Computed values

Mn3OF5 (space group P-1), biaxially strained by +4.5% in the (001) plane / PBEsol (remark: not the ground state) / volume 12.7 Å³ per atom
Al4SbAs3 (space group P-43m), biaxially strained by +0.75% in the (001) plane / LDA+SOC / volume 23.9 Å³ per atom
anti-CdCl2-type Cs2O (space group R-3m) / PET-OMat-S (machine-learned potential) / volume 36.5 Å³ per atom [measured: volume 33.10 Å³/atom (diffraction)]
Ga3In5O12 (space group P1), biaxially strained by +1% in the (001) plane / PET-OMAD-S (machine-learned potential) / volume 11.2 Å³ per atom